{"compound": "Mo4Cr3WMn4Al4", "space_group": "P-43m", "method": "SevenNet-l3i5 (machine-learned potential)", "volume [Å^3/atom]": 13.4}
{"compound": "L12 PdCu3", "space_group": "Pm-3m", "system": "-2% uniaxial strain along [111]", "method": "HSE", "volume [Å^3/atom]": 12.7, "measured": "unstrained PdCu3 (Pm-3m): volume 12.56 Å³/atom (diffraction)"}
{"compound": "Ba2MoO6Sc", "space_group": "Fm-3m", "method": "MS-PBEl", "volume [Å^3/atom]": 14.0}
{"compound": "FeSi2Ti2", "space_group": "C2/m", "system": "-3% (001) biaxial strain", "method": "r²SCAN", "volume [Å^3/atom]": 13.3}
{"compound": "Cr2Hf3Si4Ti", "space_group": "Amm2", "method": "GGA-PBEsol", "volume [Å^3/atom]": 15.2}
{"compound": "Au2MgS4Sn", "space_group": "I-42m", "method": "WC", "volume [Å^3/atom]": 23.5}
{"compound": "GeSi", "space_group": "P-6m2", "system": "+0.75% (10-10) biaxial strain", "method": "r²SCAN", "volume [Å^3/atom]": 21.5}
{"compound": "TiSnTaS6", "space_group": "P3m1", "method": "optB88-vdW", "volume [Å^3/atom]": 20.9}
{"compound": "AuFeGa2Rh4", "space_group": "P4/mmm", "method": "GGA-PBEsol", "volume [Å^3/atom]": 13.8}
{"compound": "Cd6SnO8", "space_group": "Fm-3m", "system": "at 2 GPa", "method": "mBEEF", "volume [Å^3/atom]": 13.8}
{"compound": "CHfMn", "space_group": "P-62m", "system": "-2.4% (0001) biaxial strain", "method": "r²SCAN", "volume [Å^3/atom]": 10.7}
{"compound": "Ba2P3Pd2Pt2", "space_group": "I-4m2", "method": "r²SCAN", "volume [Å^3/atom]": 20.3}
{"compound": "As3Ir4La2Mn", "space_group": "P-4m2", "method": "SevenNet-l3i5 (machine-learned potential)", "remark": "not the ground state", "volume [Å^3/atom]": 18.9}
{"compound": "Ge5S5SeSn", "space_group": "P3m1", "method": "GGA-PBEsol", "volume [Å^3/atom]": 20.4}
{"compound": "Ru6Sn5P", "space_group": "Immm", "method": "HSEsol", "volume [Å^3/atom]": 15.3}
{"compound": "RhSn2", "space_group": "Pnma", "method": "MACE-MPA-0 (machine-learned potential)", "volume [Å^3/atom]": 20.5, "measured": "RhSn2 (I4/mcm): volume 19.25 Å³/atom (diffraction)"}